Q: What does revPBE give for rock salt caesium chloride?
A: The electron effective mass m* is 0.42 m_e.

Task: estimate the DFT-LDA result for Ru5Ni in P-6m2.
Answer: calculated band gap 0.00 eV

Q: What does WC give for niobium monophosphide in Fm-3m, cubic?
A: The cell volume per atom is 16.0 Å³ per atom.

Q: What does DFT-LDA give for CdGeSe2 in I4/mcm, tetragonal (using the CdGeS2 cell parameters)?
A: The total DOS at the Fermi energy is 0.354 states/eV per atom.

Task: estimate the DFT (PBEsol) result for TlCr2 in I4/mmm, tetragonal (remark: without LO-TO splitting).
Answer: top zone-centre optical mode 334 cm^-1

Q: What does PBE0 give for Ga7PAs6 in R3, rhombohedral?
A: The calculated Eg^dir is 2.276 eV.

Task: estimate the PET-OMat-S (machine-learned potential) result for AgNi4Er in F-43m, cubic.
Answer: cell volume per atom 13.9 Å³ per atom

Q: What does DFT (PBEsol) give for Pb3Ge2Si in P3m1?
A: The density of electronic states g(E) within roughly 0.2 eV on either side of the Fermi level is 0.159 states/eV per atom.

Q: What does PBE+D3(BJ) give for VZrS2Se2 in P-3m1 (+3% biaxial strain in the (0001) plane)?
A: The cell volume per atom is 20.9 Å³ per atom.

Q: What does rev-vdW-DF2 give for InGa2B3P6 in P3m1, trigonal?
A: The cell volume per atom is 16.7 Å³ per atom.

Q: What does DFT (PBEsol) give for ordered In0.6Ga0.4P in R3m, rhombohedral?
A: The electron effective mass m* is 0.07 m_e.

Q: What does PBE0@PBE give for calcium hydride chloride in P63/mmc, hexagonal?
A: The calculated Eg^dir is 5.810 eV.

Task: estimate the PBE0 result for Li3Sb in Fm-3m (on the lattice of Li3Bi).
Answer: calculated band gap 1.64 eV
Experimentally, unstrained Li3Sb (β, Fm-3m) has a band gap of 1.25 eV.

Task: estimate the r2SCAN meta-GGA result for an ultrathin sheet of Ga2SbAsSe3Te3 (remark: doubtful).
Answer: ionization potential 5.47 eV

Task: estimate the DFT (PBEsol) result for TiCrCN in Cm, monoclinic ((001) biaxial strain, ε = +1.2%).
Answer: maximum first-shell bond length around chromium 2.109 angstrom and relative change in the (001) interplanar spacing -0.682 %

Q: What does r2SCAN meta-GGA give for Rh2YSi2 in I4/mmm, tetragonal?
A: The cell volume per atom is 16.3 Å³ per atom.

Q: What does revTPSS give for Ru2NiCu in R-3m?
A: The density of electronic states g(E) within roughly 0.2 eV on either side of the Fermi level is 1.256 states/eV per atom and the avg. Fermi velocity vF is 3.189 10⁵ m/s.

Task: estimate the PET-OMAD-S (machine-learned potential) result for Al4Ga4As7Sb in Pm, monoclinic (-1% [001] uniaxial strain).
Answer: cell volume per atom 23.4 Å³ per atom

Q: What does PET-OMat-S (machine-learned potential) give for Co2Ti2GeSi in P-6, hexagonal (-1.5% [0001] uniaxial strain)?
A: The strain energy Es is 1.406 meV per atom and the uniaxial stress (tension positive) is -2.143 GPa.

Q: What does SevenNet-0 (machine-learned potential) give for β-NaFeO2-type magnesium silicon nitride?
A: The cell volume per atom is 10.8 Å³ per atom.

Task: estimate the Vashishta (force field) result for indium(III) phosphide (strained +1.2% in shear between [110] and [001]) (remark: without LO-TO splitting).
Answer: top zone-centre optical mode 322 cm^-1
Measurements on unstrained InP (zinc blende (B3), F-43m) find a highest zone-centre phonon of 306.9 cm⁻¹ (confocal micro-Raman).

Q: What does r2SCAN meta-GGA give for 21R-ZnS in R3m (started as R3m (form 1))?
A: The unit cell dimension a is 3.807 angstrom, the cell parameter along the c axis is 65.44 angstrom, the crystallographic density Dx is 4.137 g/cm3, the mean nearest-neighbour (NN) spacing is 2.333 angstrom and the closest interatomic contact involving zinc is 2.331 angstrom.
In experiments on ZnS (R3m), a = 3.82, c = 65.52 Å (21R, hexagonal axes). In experiments on ZnS (α, hexagonal, P63mc), the density is 3.98 g/cm³.

Q: What does MACE-MPA-0 (machine-learned potential) give for Cd7S5Se2 in R3m, rhombohedral?
A: The elastic stiffness c44 is 11.82 GPa, the Poisson's ratio (Voigt–Reuss–Hill average) is 0.367, the polycrystalline longitudinal sound velocity is 3.701 km s⁻¹, the vt (polycrystal) is 1.695 km s⁻¹ and the Debye temperature from elastic constants is 188.7 K.

Task: estimate the DFT (PBEsol) result for TaTi3Si4 in Pmmm (-1.6% uniaxial strain along [100]).
Answer: maximum first-shell bond length around titanium 2.906 angstrom and average transverse strain 0.533 %